First-principles data

Compound & Symmetry & System & Functional & Result & measured \\
\hline
GaAl2BP4 & R3m & - & PET-OMat-S (machine-learned potential) & lowest q = 0 optical phonon frequency ν_opt (minus sign if imaginary) 75.88 1/cm & - \\
MgC2 & P4_2/mnm, No. 136 & +1% biaxial strain in the (001) plane & r²SCAN & lowest q = 0 optical phonon frequency ν_opt (minus sign if imaginary) -104.4 1/cm; ⟨ε_∞⟩ 3.882; isotropically averaged refractive index n(λ → ∞) 1.970; optical birefringence (extraordinary minus ordinary) -0.155 & - \\
Zr6Cr3CuIr2 & Cmmm & - & GGA-PBEsol & lowest q = 0 optical phonon frequency ν_opt (minus sign if imaginary) 80.95 1/cm & - \\
Ti2TaMo3 & Cmmm, No. 65 & - & GGA-PBEsol & lowest q = 0 optical phonon frequency ν_opt (minus sign if imaginary) 121.2 1/cm & - \\
CaBiSbF8 & Cm, No. 8 & - & rVV10 & lowest q = 0 optical phonon frequency ν_opt (minus sign if imaginary) 60.00 1/cm & - \\
In4N2PAs & Pm, No. 6 & +4.5% shear strain between [010] and [001] & GGA-PBEsol & lowest q = 0 optical phonon frequency ν_opt (minus sign if imaginary) 37.67 1/cm & - \\
Na2TlPS4 & I-42m, No. 121 & - & GGA-PBEsol & lowest q = 0 optical phonon frequency ν_opt (minus sign if imaginary) 36.22 1/cm; ⟨ε_∞⟩ 5.153; isotropically averaged refractive index n(λ → ∞) 2.270; optical birefringence (extraordinary minus ordinary) 0.165 & - \\
A15 Ta3Au & - & +0.5% biaxial strain in the (001) plane & HSE & lowest q = 0 optical phonon frequency ν_opt (minus sign if imaginary) 77.16 1/cm & - \\
Ba2AuAs & R-3m, No. 166 & - & PET-MAD-S 1.6+D3(BJ) (machine-learned potential) & lowest q = 0 optical phonon frequency ν_opt (minus sign if imaginary) 57.51 1/cm & - \\
Ag3CoAl4 & P4/mmm, No. 123 & - & r²SCAN & lowest q = 0 optical phonon frequency ν_opt (minus sign if imaginary) 51.65 1/cm & - \\
berndtite (SnS2) & P-3m1, No. 164 & -1% uniaxial strain along [1-100] & r²SCAN+D3(BJ) & lowest q = 0 optical phonon frequency ν_opt (minus sign if imaginary) 207.3 1/cm; average lattice thermal conductivity at 300 K 12.11 W m-1 K-1; κ_lat ⊥ c at 300 K 16.93 W m-1 K-1; κ_L along the c axis at 300 K 2.485 W m-1 K-1; mean phonon thermal conductivity κ_ph at 300 K, excluding phonon-isotope scattering 12.39 W m-1 K-1 & SnS2 (P-3m1): thermal conductivity 3.45 W/(m K) (nanostructure, 16 nm, in the basal plane, 295 K, microfabricated thermoelectric measurement platform) \\
ScGeNO2 & Imma & - & BEEF-vdW & lowest q = 0 optical phonon frequency ν_opt (minus sign if imaginary) -247.7 1/cm & - \\
Hf2TaReS4Se4 & C2/m, No. 12 & - & r²SCAN+D3(BJ) & lowest q = 0 optical phonon frequency ν_opt (minus sign if imaginary) -107.6 1/cm & - \\
Ta2SiC & Immm, No. 71 & - & HISS & lowest q = 0 optical phonon frequency ν_opt (minus sign if imaginary) 82.80 1/cm & - \\
Hf3Ni & P4/mmm, No. 123 & - & MACE-MPA-0 (machine-learned potential) & lowest q = 0 optical phonon frequency ν_opt (minus sign if imaginary) 73.64 1/cm & - \\
ScSbSe & I4/mmm & - & HSE & lowest q = 0 optical phonon frequency ν_opt (minus sign if imaginary) -122.0 1/cm & - \\
PtRuNi2Si2 & P4mm & - & GGA-PBEsol & lowest q = 0 optical phonon frequency ν_opt (minus sign if imaginary) 108.0 1/cm & - \\
Pb4CdSTe4 & R-3m, No. 166 & - & r²SCAN & lowest q = 0 optical phonon frequency ν_opt (minus sign if imaginary) 24.64 1/cm & - \\
MoCr5 & C2/m, No. 12 & - & HSE & lowest q = 0 optical phonon frequency ν_opt (minus sign if imaginary) 162.6 1/cm & - \\
V2Sn & I4/mmm, No. 139 & at 9 GPa & r²SCAN & lowest q = 0 optical phonon frequency ν_opt (minus sign if imaginary) 201.2 1/cm & - \\
BiNbO4 & I4_1/a, No. 88 & - & r²SCAN & lowest q = 0 optical phonon frequency ν_opt (minus sign if imaginary) 70.01 1/cm & - \\
MgBeZnSe3 & P3m1, No. 156 & - & GGA-PBEsol & lowest q = 0 optical phonon frequency ν_opt (minus sign if imaginary) 44.34 1/cm; ⟨ε_∞⟩ 6.035; isotropically averaged refractive index n(λ → ∞) 2.457; optical birefringence (extraordinary minus ordinary) -0.017 & - \\
B5N3PAs & Imm2, No. 44 & +0.75% shear strain between [001] and [100] & GGA-PBEsol & lowest q = 0 optical phonon frequency ν_opt (minus sign if imaginary) 163.9 1/cm & - \\
VSi2 & Fddd, No. 70 & on the lattice of TiSi2 & MACE-MPA-0 (machine-learned potential) & lowest q = 0 optical phonon frequency ν_opt (minus sign if imaginary) 152.9 1/cm & - \\
Mg2TiNbO6 & R3, No. 146 & - & MACE-MPA-0 (machine-learned potential) & lowest q = 0 optical phonon frequency ν_opt (minus sign if imaginary) 169.3 1/cm & - \\
Sn2ZrSiO6 & R3, No. 146 & - & r²SCAN+rVV10 & lowest q = 0 optical phonon frequency ν_opt (minus sign if imaginary) 117.3 1/cm & - \\
YAuCu & I4mm, No. 107 & - & GGA-PBEsol & lowest q = 0 optical phonon frequency ν_opt (minus sign if imaginary) 97.53 1/cm; phonon resistivity ρ_ph perpendicular to c at T = 300 K 14.71 μΩ·cm; e-ph resistivity at 300 K (I ∥ c) 14.86 μΩ·cm; electron-phonon mass enhancement parameter λ 0.272; electron mean free path λ (300 K) 10.51 nm & - \\
Sc2ZnIn & Fm-3m, No. 225 & - & HSE & lowest q = 0 optical phonon frequency ν_opt (minus sign if imaginary) 132.6 1/cm & - \\
CuHg2AlS4 & I-4, No. 82 & - & GGA-PBEsol & lowest q = 0 optical phonon frequency ν_opt (minus sign if imaginary) 37.09 1/cm; average lattice thermal conductivity at 300 K 1.334 W m-1 K-1; κ_lat ⊥ c at 300 K 1.367 W m-1 K-1; mean phonon thermal conductivity κ_ph at 300 K, excluding phonon-isotope scattering 1.339 W m-1 K-1 & - \\
thortveitite-type In2Si2O7 & - & +1% uniaxial strain along [001] & PET-MAD-S 1.6 (machine-learned potential) & lowest q = 0 optical phonon frequency ν_opt (minus sign if imaginary) 107.7 1/cm & - \\
RbCaAuS2 & Cmme, No. 67 & - & r²SCAN & lowest q = 0 optical phonon frequency ν_opt (minus sign if imaginary) -33.76 1/cm & - \\
ScGaAl & Pmma, No. 51 & - & GGA-PBEsol & lowest q = 0 optical phonon frequency ν_opt (minus sign if imaginary) 76.06 1/cm & - \\